Simulation summary

compound; symmetry; theory; remark; result; observed
LuCo3B2; P6/mmm; MS2; -; ΔHf -0.40 eV per atom; -
orthorhombic Br1 In1; Cmcm, No. 63; GGA-PBE; -; optical dielectric constant 6.75; electronic permittivity 6.5
cubic Ce1 Ru4 Sb12; Im-3, No. 204; GGA-PBE; in its own antiferromagnetic order; net magnetic moment μ 0.00 μB/atom; -
1T-PtS2; P-3m1; r2SCAN meta-GGA; -; cohesion energy 4.29 eV per atom; cohesive energy 4.25 eV per atom (heats of formation)
zinc-blende BeSe; -; DFT-LDA; -; volume per atom 16.4 Å3/atom; -
rock-salt PdH; -; PBE+D3; -; B0 192 GPa; bulk modulus 159 GPa (X-ray diffraction to 100 GPa)
H-phase Ti2CS; -; r²SCAN+D4; -; ΔHf -1.47 eV per atom; -
cubic Mg2 Si1; Fm-3m, No. 225; optB88-vdW; -; "longitudinal velocity of sound 7.62 km/s; speed of sound (shear) 4.81 km/s; Debye temperature θD 568 K"; Debye temperature 450 K
rock-salt KBr; -; r²SCAN-L; -; calculated smallest direct band-gap energy Eg,dir 4.84 eV; band gap 7.5 eV (rock-salt, approximate)
tetragonal Pb1 Te3 Tl4; I4/mcm, No. 140; r2SCAN meta-GGA; -; ΔHf -0.41 eV per atom; -
monoclinic B4 C1; Cm, No. 8; revPBE+D3; -; "longitudinal velocity of sound 14.1 km/s; speed of sound (shear) 8.85 km/s; Debye temperature θD 1503 K"; "B4 C1 (R-3m): transverse speed of sound 8.87 km/s (ceramic, ultrasonic), Debye temperature 1370 K (calorimetric); B4 C1 (rhombohedral, R-3m): longitudinal speed of sound 13780 m/s (300 K, nominally B4 C1)"
cubic Ni3 Si1; Pm-3m, No. 221; BEEF-vdW; -; "effective isotropic shear modulus μ 100 GPa; isotropic Young's modulus 258 GPa; effective isotropic Poisson ratio 0.288; elastic stiffness coefficient c11 296 GPa; elastic stiffness coefficient c12 156 GPa; elastic stiffness coefficient c13 156 GPa"; Young's modulus 139.3 GPa